First-principles data

We ran DFT-r2SCAN on BeIn2Se4 [I-42m] (remark: without LO-TO splitting) and found that its highest Γ-point phonon frequency is 474 1/cm. When demicheleite-(I) (bismuth thioiodide) [Pnma, no. 62] is calculated with r²SCAN+rVV10 (remark: without LO-TO splitting), the highest Γ-point phonon frequency is 295 1/cm. Measurements on BiSI (Pnma) find a highest zone-centre phonon of 284 cm⁻¹ (film, Raman). We ran DFT-r2SCAN on NaPaO3 [Pnma] (remark: without LO-TO splitting) and found that its highest Γ-point phonon frequency is 785 1/cm. When TlAuCl4 [C2/m] is calculated with r²SCAN+rVV10 (remark: without LO-TO splitting), the highest Γ-point phonon frequency is 351 1/cm.